{"formula": "Hf2TaNbRe2", "sg": "C2/m", "xc": "TPSS", "density of states within about 0.4 eV of the Fermi level [states/eV per atom]": 0.514}
{"formula": "Mn3Ir", "sg": "P63/mmc", "xc": "RPBE", "density of states within about 0.2 eV of the Fermi level [states/eV per atom]": 1.129}
{"formula": "ordered Al₀.₇₅Ga₀.₂₅P", "sg": "P4̄3m, no. 215", "case": "neutral aluminum vacancy defect, supercell size: 32 atoms", "xc": "PBE+D4", "remark": "doubtful: the moment doesn't fit the electron count, so bands are partly filled on this k-mesh", "calculated widest gap near the Fermi level [eV]": 1.234, "calculated gap between filled and empty levels [eV]": 0.000}
{"formula": "ordered Si₂.₅Ge₀.₅N₄", "sg": "Pm, no. 6", "case": "sulfur at the nitrogen position (site 1 of 8), site fraction 1/16", "xc": "PBE+D3", "calculated widest gap near the Fermi level [eV]": 2.148, "calculated gap between filled and empty levels [eV]": 0.000}
{"formula": "(100)-oriented polar orthorhombic zirconium oxide surface", "case": "slab thickness = 10.5 Å", "xc": "rigid-ion Morse (force field)", "surface energy [J/m²]": 2.4, "experimental value": "ZrO2 (monoclinic, P21/c): mean surface energy = 1.9 J/m² (surface enthalpy, derived from calorimetric data)"}
{"formula": "cobalt metal", "case": "(111)-oriented slab, ca. 10 Å thick, outermost cobalt exchanged for ruthenium", "xc": "DFT (LDA)", "density of states within about 0.2 eV of the Fermi level [states/eV per atom]": 1.414, "spin polarisation near the Fermi level [%]": -25.54, "largest spin moment on one atom [μB]": 1.593}
{"formula": "CrSBr", "sg": "Pmmn", "case": "sheet, 2 layers", "xc": "DFT (LDA)", "calculated band gap [eV]": 0.2, "experimental value": "CrSBr (Pmmn): optical gap = 1.32 eV (film, 15 layers, 4 K, micro-photoluminescence)"}
{"formula": "tungsten(IV) selenide", "case": "two-dimensional crystal", "xc": "DFT-PBE", "electron affinity [eV]": 3.5}
{"formula": "1T-hafnium(IV) selenide", "case": "two-dimensional crystal, 2L", "xc": "HSE06@PBE", "electron affinity [eV]": 4.7}
{"formula": "Ge5 Si9", "sg": "R3m, no. 160", "xc": "DFT-PBEsol", "lattice constant a [Å]": 3.896, "lattice constant c [Å]": 66.74}
{"formula": "tetragonal bismuthyl iodide", "sg": "P4/nmm, no. 129", "case": "two-dimensional crystal, 1-layer-thick film", "xc": "r2SCAN+D3(BJ)", "calculated band gap [eV]": 1.9, "experimental value": "bulk BiOI (tetragonal, P4/nmm): band gap = 1.83 eV (powder, UV-vis diffuse reflectance)"}
{"formula": "ordered Ga₀.₅Al₀.₅N", "case": "(100)-oriented slab, ~10 Å thick ({11-20} of the parent hexagonal lattice), outermost Al replaced by Sc", "xc": "DFT-PBEsol", "ionization energy [eV]": 4.3}
{"formula": "gallium monosulfide", "sg": "P6₃mc, no. 186", "case": "two-dimensional crystal, 3L", "xc": "PBE0@PBE", "ionization energy [eV]": 6.7, "experimental value": "GaS (P63/mmc): ionisation energy = 6.5 eV"}
{"formula": "C2 Hf5 N3", "sg": "C2/m, no. 12", "case": "tungsten at the hafnium position (site 3 of 3), dopant: W, 10%", "xc": "DFT-PBE", "density of states within about 0.4 eV of the Fermi level [states/eV per atom]": 0.237}
{"formula": "(101̄0)-oriented ordered PbS₀.₇₅Se₀.₂₅ surface", "sg": "R3̄m, no. 166", "case": "slab thickness = 3.7 Å", "xc": "DFT-PBE", "ionization energy [eV]": 4.6}
{"formula": "anatase TiO2", "sg": "I41/amd", "xc": "DFT-PBE", "calculated band gap [eV]": 2.0, "experimental value": "band gap = 3.2 eV (anatase, bulk)"}
{"formula": "PdMg3", "sg": "Pm-3m", "case": "(111) surface, 7.2 Å film", "xc": "DFT (LDA)", "remark": "doubtful: it includes the strain energy of another functional's geometry", "surface energy [J/m²]": 1.0}
{"formula": "Br1 Cl1 Li6 O2", "sg": "P4/mmm, no. 123", "xc": "DFT-r2SCAN", "lattice constant a [Å]": 3.902, "lattice constant c [Å]": 7.807}
{"formula": "MoSi", "sg": "P213", "case": "Ga substituting for Si, 25% Ga", "xc": "DFT-PBE", "remark": "doubtful: the average over energy may be far from the value at the Fermi level itself, and can even change the other way", "density of states within about 0.4 eV of the Fermi level [states/eV per atom]": 0.602}
{"formula": "A15 Nb₃Ga", "sg": "Pm3̄n, no. 223", "xc": "DFT (LDA)", "volume [Å³ per atom]": 16, "experimental value": "volume = 17.21 Å³/atom (diffraction)"}
{"formula": "ordered Si₀.₅Ge₀.₅", "sg": "R3m, no. 160", "case": "neutral silicon interstitial, biaxially strained by +0.5% in the (0001) plane ({111} in cubic notation), cell of 32 atoms, silicon-rich conditions", "xc": "rev-vdW-DF2", "remark": "doubtful: it includes the strain energy of another functional's geometry", "formation energy [eV]": 3.8}
{"formula": "BaSrMoO4", "sg": "I4mm", "xc": "DFT-r2SCAN", "volume [Å³ per atom]": 15}
{"formula": "LaNi4Al", "sg": "P-6m2", "xc": "DFT-PBE", "density of states within about 0.4 eV of the Fermi level [states/eV per atom]": 0.678}
{"formula": "CdF2", "case": "(111) film, about 10 Å thick, with H for the outermost F", "xc": "HSE06@PBE", "electron affinity [eV]": 3.1}
{"formula": "(110)-oriented rocksalt thallous bromide surface", "case": "slab thickness = 18.6 Å", "xc": "DFT-PBEsol", "mean distance to the nearest neighbour [Å]": 3.160, "distance between the film's outermost nuclei [Å]": 16.21, "shortest distance between two atoms [Å]": 3.108}
{"formula": "BaScGeSi", "case": "(010) film, about 8 Å thick (on the ordered crystal's own axes), with Pb for the outermost Ge", "xc": "revPBE", "density of states within about 0.2 eV of the Fermi level [states/eV per atom]": 0.744}
{"formula": "(010)-oriented ordered Hf₀.₂₅Zr₀.₇₅O₂ surface", "sg": "Immm, no. 71", "case": "slab thickness = 6.9 Å", "xc": "DFT-PBEsol", "calculated smallest direct gap [eV]": 3.757}
{"formula": "(101̄0)-oriented Fe2 Ni1 surface", "sg": "P3̄m1, no. 164", "case": "slab thickness = 3.5 Å", "xc": "PET-OMat-S (machine-learned potential)", "surface energy [J/m²]": 2.3}
{"formula": "Br1 Cl3 Cs2 Rb2", "sg": "Pmm2, no. 25", "case": "neutral cesium vacancy defect (site 2 of 2), biaxially strained by +0.8% in the (100) plane (tetragonal {110}), cell of 32 atoms, relative to the elemental phases", "xc": "DFT (LDA)", "remark": "doubtful: it includes the strain energy of another functional's geometry", "formation energy [eV]": 4.9}
{"formula": "RhCo", "sg": "R-3m", "case": "(11-20) surface, 6.6 Å film", "xc": "DFT-PBE", "mean distance to the nearest neighbour [Å]": 2.497, "distance between the film's outermost nuclei [Å]": 5.176, "shortest distance between two atoms [Å]": 2.397}
{"formula": "(101)-oriented Ca1 Cd1 F4 surface", "sg": "P4/mmm, no. 123", "case": "slab thickness = 12.7 Å", "xc": "DFT-PBE", "surface energy [J/m²]": 0.3}
{"formula": "(112̄0)-oriented Cu3 Ni1 surface", "sg": "R3̄m, no. 166", "case": "slab thickness = 5.0 Å", "xc": "DFT-PBE", "remark": "doubtful: it includes the strain energy of another functional's geometry", "surface energy [J/m²]": 2.2}